DFT results

[DFT (PBE)] (010) orthorhombic RuTeSe surface (Pmn21), t_film = 12.3 Å: calculated Eg = 0.00 eV
[DFT (PBE)] hexagonal Hf2N2S (P63/mmc): Debye temperature derived from elastic moduli = 377.8 K
[DFT (r2SCAN)] rhombohedral ordered Sc0.75Al0.25N (R-3m), Ti on the Sc site (Ti_Sc) (site 1 of 2), substitution level 1/12: lattice parameter a = 3.094 Å, lattice parameter c = 30.26 Å, average of the 6 shortest interatomic distances from the doping site = 2.144 Å, ΔV/V (per-atom volumes) = -1.357 %
[DFT (PBE)] Sr2HfZrS5O (Cm) (remark: doubtful: it includes the strain energy of another functional's geometry): formation energy from the elements = -1.99 eV atom⁻¹
[LAK] trigonal In3NPAs (P3m1), neutral N vacancy (V_N), supercell size: 24 atoms, reference: pure elements (remark: doubtful: it includes the strain energy of another functional's geometry): defect formation energy = 0.48 eV
[HSE06@PBE] alpha-cesium chloride (Pm-3m): calculated Eg = 6.65 eV; vs measured: band gap 8.3 eV
[rSCAN] tetragonal BiLi (P4/mmm) (remark: doubtful: it includes the strain energy of another functional's geometry): formation energy from the elements = -0.39 eV atom⁻¹
[PBE+rVV10L] CdZnCl2Br2 (Cm), sheet, 1 layer: calculated minimum direct band gap = 3.609 eV